Computed values

DFT-PBEsol gives MoCSi (I4mm, No. 107) (+1.6% biaxial strain in the (001) plane) an average volume per atom of 12 Å^3/atom.
CHGNet 0.3.0 (machine-learned potential) predicts that ordered Cd₀.₅Hg₀.₅Te (P4̄m2, No. 115) (at 2 GPa) has an average volume per atom of 35 Å^3/atom.
rigid-ion Morse (force field) gives ordered Sn₀.₅Ge₀.₅O₂ (Cmmm, No. 65) (-0.75% uniaxial strain along [010]) an average volume per atom of 11 Å^3/atom.
PBE+U predicts that MnZr₂O₅ (Cmcm, No. 63) has an average volume per atom of 14 Å^3/atom.
rev-vdW-DF2 predicts that ordered W₀.₅Mo₀.₅Te₂ (P3̄m1, No. 164) (-1% uniaxial strain along [0001]) has an average volume per atom of 25 Å^3/atom.
SevenNet-l3i5 (machine-learned potential) predicts that Hf₄Co₇Ge₆ (Im3̄m, No. 229) has an average volume per atom of 14 Å^3/atom.
GFN1-xTB (tight binding) predicts that WMoS₂Se₂ (Pm, No. 6) (remark: doubtful: it relaxed to a cell whose proportions differ from the given one's by over 8%) has an average volume per atom of 18 Å^3/atom.
WC predicts that zinc-blende AlP (F4̄3m, No. 216) has an average volume per atom of 21 Å^3/atom.
DFT-PBEsol predicts that CsTlCl₃ (Fm3̄m, No. 225) has an average volume per atom of 34 Å^3/atom.
DFT-PBEsol predicts that TiPt₂NiSi₄ (Pm, No. 6) (+1% biaxial strain in the (010) plane) has an average volume per atom of 14 Å^3/atom.
MACE-MPA-0 (machine-learned potential) predicts that Bi4P2Te5Se (P3m1) (-1% biaxial strain in the (10-10) plane) has an average volume per atom of 32 Å^3/atom.
PBE+SOC gives Sb (Im3̄m, No. 229) an average volume per atom of 28 Å^3/atom. As measured, Sb (R-3m) has a volume of 30.21 Å³/atom (299 K, diffraction).
PET-OMAD-S (machine-learned potential) predicts that cubic perovskite PbMoO3 (Pm-3m) (at 2 GPa) has an average volume per atom of 12 Å^3/atom.
revTPSS predicts that MnFePdNi (P4mm, No. 99) has an average volume per atom of 13 Å^3/atom.
PET-OMat-S (machine-learned potential) gives Ti₈C₅ (R3̄m, No. 166) (-0.5% biaxial strain in the (11-20) plane) an average volume per atom of 12 Å^3/atom.
MACE-MPA-0 (machine-learned potential) gives Ca₆SiGeN₂ (Fm3̄m, No. 225) an average volume per atom of 24 Å^3/atom.
DFT (LDA) predicts that Zn₃SSeTe (P3m1, No. 156) has an average volume per atom of 23 Å^3/atom.
DFT-PBE gives HfTi₂NbN₄ (Pmm2, No. 25) an average volume per atom of 10 Å^3/atom.
PET-OMat-S+D3(BJ) (machine-learned potential) predicts that Li₂NbBiO₆ (R3̄, No. 148) has an average volume per atom of 11 Å^3/atom.
PET-MAD-S 1.6 (machine-learned potential) predicts that Sn4Ge4SeTe7 (Cm) (-2.25% biaxial strain in the (100) plane) has an average volume per atom of 30 Å^3/atom.
PBEsol+D3(BJ) gives SrSnO₃ (Imma, No. 74) an average volume per atom of 13 Å^3/atom. In experiments on SrSnO3 (Pnma), the volume is 13.13 Å³/atom (diffraction).
DFT-PBE gives FeCu₅Ga₃Sn (Cmcm, No. 63) an average volume per atom of 15 Å^3/atom.
DFT (r2SCAN) gives CO₂ (P6₂22, No. 180) an average volume per atom of 8 Å^3/atom. Experiment gives CO2 (Pa-3) a volume of 14.82 Å³/atom (150 K, diffraction).
SevenNet-l3i5+D3(BJ) (machine-learned potential) predicts that H₂O (C222₁, No. 20) has an average volume per atom of 8 Å^3/atom. In experiments on H2O (C2221), the volume is 8.13 Å³/atom (diffraction).